Task: estimate the PET-OMat-S (machine-learned potential) result for GaAlN2 (#122).
Answer: relative energy vs. the P-4m2 polymorph -3.72 meV atom⁻¹

Q: What does r2SCAN meta-GGA give for In3GaAs2P2 (#25)?
A: The crystal density is 5.078 g/cm3, the avg. NN distance r_NN is 2.497 Å, the a is 4.165 Å, the lattice parameter b is 8.323 Å, the lattice parameter c is 5.904 Å and the P-site bond length averaged over the 4 nearest neighbours is 2.525 Å.

Experimentally, unstrained Ta (Im-3m) has a plasma energy of 6.2 eV and a plasma energy of 7.2 eV (295 K, Drude fit).
Q: What does BEEF-vdW give for body-centered cubic Ta (under uniaxial strain of +2% in the [001] direction, other dimensions fixed)?
A: The density of states N(E) averaged over approximately E_F ± 0.2 eV is 1.416 states/eV per atom, the Fermi velocity averaged over the Fermi surface is 5.582 10⁵ m/s, the Drude plasma energy ħω_p averaged over directions is 8.395 eV, the basal-plane Drude plasma energy ħω_p is 8.469 eV, the Drude plasma energy ħω_p along the c axis is 8.245 eV and the orientation-averaged ρλ product is 4.445 10⁻¹⁶ Ω m².

Task: estimate the SevenNet-l3i5+D3(BJ) (machine-learned potential) result for BiSbOS2 (#129) (biaxial ε_∥ = +1.5%, (001) plane).
Answer: lowest optical phonon frequency at Γ (imaginary shown as negative) -90.74 cm^-1

In the lab, GeTe (distorted rock salt, R3m) shows a band gap of 0.6 eV.
Q: What does r²SCAN0 give for GeTe (#87)?
A: The computed electronic band gap is 1.35 eV.

Q: What does HSE06 hybrid DFT give for Zr4CN3 (#164)?
A: The computed electronic band gap is 0.00 eV.

Q: What does LDA+U give for BaSrMo2O8 (#119)?
A: The single-crystal elastic constant C44 is 16.60 GPa, the Poisson's ratio (Hill) is 0.382, the polycrystalline longitudinal elastic wave velocity v_l is 4.594 km s⁻¹, the S-wave velocity of the polycrystalline material is 2.011 km s⁻¹ and the θ_D from elastic constants is 262.9 K.

Q: What does r²SCAN+D3(BJ)-ATM give for MgScGa (#194)?
A: The mean atomic volume is 18.9 Å3/atom.

Task: estimate the DFT (PBEsol) result for WNi4Cu (F-43m) (remark: without LO-TO splitting).
Answer: highest Γ-point phonon frequency 474 cm^-1

Q: What does HSE06 hybrid DFT give for CaAg3Al2 (Cmmm)?
A: The density of states N(E) averaged over approximately E_F ± 0.2 eV is 0.244 states/eV per atom.

Task: estimate the DFT (PBEsol) result for V2GeSi3 (#38).
Answer: lowest optical phonon frequency at Γ (imaginary shown as negative) 171.5 cm^-1, electron-phonon coupling constant λ 0.230 and electron MFP at room temperature 10.97 nm

Q: What does r2SCAN meta-GGA give for Sr2NF (#166) (remark: without LO-TO splitting)?
A: The highest Γ-point phonon frequency is 432 cm^-1.